Computed values

crystal, symmetry, case, theory, remark, result, experiment
Sn12Mg5GeO30, Amm2, -, DFT-HSE06, -, ρ 5.53 g/cm³, -
Ru4ThSi6, I-42m, -, r2SCAN+rVV10, -, ρ 7.46 g/cm³; E_compound − E_competing phases 135 meV per atom; energy of cohesion 6.27 eV per atom, -
Pd5Ra, P6/mmm, -, DFT-r2SCAN, -, weighted surface energy γ̄ (Wulff shape) 1.20 J/m2; largest {hkl} Wulff area fraction 31 %; equilibrium morphology flatness 1; elongation of the Wulff polyhedron 1.16; sphericity Ψ of the equilibrium particle shape 0.97; formation energy of a 5 nm nanoparticle -0.116 eV per atom, -
KV2Mo2O12As, P1, -, r2SCAN+rVV10, -, modulus of rigidity 29 GPa; E 67 GPa, -
SrCsBr3, Pnma, -, "PBEsol, at the ground state's structure", -, estimated energy separation from the Ce³⁺ 5d state to the conduction band minimum 1.52 eV, -
Zr16Ca3SrC12N8, R-3m, -, DFT-r2SCAN, -, heat of formation -1.27 eV per atom, -
Cd5S5HCl, Pmn21, "(010)-oriented surface, against: Si", r2SCAN+rVV10, -, semi-local DFT ionization potential (IP) 7.68 eV; EA (semi-local DFT) 5.87 eV, -
Cs3Rb3Sr4Nb2O12, C2/m, -, r2SCAN+rVV10, -, calculated minimum direct band gap 3.26 eV, -
TiNb2C2, R-3m, "neutral C vacancy, C-rich", DFT-r2SCAN, -, energy of formation 2.49 eV, -
GaCsC9Te2, C2/m, -, r2SCAN+rVV10, -, calculated energy band gap 0.00 eV, -
Zn4Mg5Li12S15, Imm2, -, DFT-HSE06, -, calculated energy band gap 3.91 eV, -
Ba2HfSnO6, Fm-3m, -, DFT-r2SCAN, -, total magnetic moment per atom 0.00 μB/atom, -
AlTa8Hf, C2/m, -, DFT-r2SCAN, -, modulus of rigidity 44 GPa; E 121 GPa, -
Y2CaO2, I4/mmm, -, r2SCAN+rVV10, -, total magnetic moment per atom 0.00 μB/atom, -
CuNi3Ge4, Pm, -, DFT-r2SCAN, -, bulk modulus B 106 GPa, -
RuZr2ThBa24O32, P4/mmm, -, DFT-r2SCAN, -, ρ 5.66 g/cm³; E_compound − E_competing phases 71 meV per atom; energy of cohesion 5.58 eV per atom, -
Nb20TaSc2S40, P-1, -, DFT-r2SCAN, -, heat of formation -1.36 eV per atom, -
TaW2Co2NiB3, Amm2, (122) surface, DFT-r2SCAN, -, surface energy per unit area 3.12 J/m2, -
β-Nb2C, -, -, DFT-r2SCAN, -, modulus of rigidity 126 GPa; E 323 GPa, -
Sn3Ca24TeO32, Pm-3m, -, r2SCANh, -, heat of formation -2.92 eV per atom, -
ZnCdS2, R32, -, DFT-HSE06, -, calculated minimum direct band gap 2.65 eV; calculated Eg^SOC 2.64 eV, -
Ra2Ba2O7, Pmma, -, G0W0 from r2SCAN, -, quasi-particle gap from single-shot GW 4.59 eV, -
Cd2SiAs2Br2, I-42d, (103)-oriented surface, r2SCAN+rVV10, perhaps lowered by a distortion, surface energy per unit area 0.53 J/m2, -
Cu2Th3S7, P1, -, DFT-r2SCAN, -, total magnetic moment per atom 0.00 μB/atom, -
NaHoSe2, R-3m, -, r2SCAN+rVV10, -, average volume per atom 24.8 Å3/atom, -
Sn6CrGe6Te13, R3, (10-11)-oriented surface, DFT-r2SCAN, -, surface energy per unit area 0.22 J/m2, -
Nb2Cu3O8, P-1, -, DFT-r2SCAN, -, maximum magnetic moment on an individual atom 0.66 Bohr magnetons; saturation magnetization 0.00 T; energy change from FM to the most stable non-FM ordering -11 meV per magnetic atom, "ordered moment 0.89 μB (for Cu, the larger of two copper sites' moments, at 1.6 K, by neutron diffraction, on a powder)"
TaO5N, Immm, -, DFT-HSE06, -, average volume per atom 18.8 Å3/atom, -
Re7Ca4O28, C2/c, -, DFT-r2SCAN, -, average volume per atom 14.6 Å3/atom, -
Mg4Ni3Ga2O10, C2, -, DFT-HSE06, -, calculated minimum direct band gap 4.65 eV; ρ 5.24 g/cm³, -
Sn2Ge3O8, R-3m, -, HSEsol, -, total magnetic moment per atom 0.00 μB/atom, -
Sn3Fe2Mn, Cmmm, -, DFT-r2SCAN, -, modulus of rigidity 53 GPa; E 126 GPa, -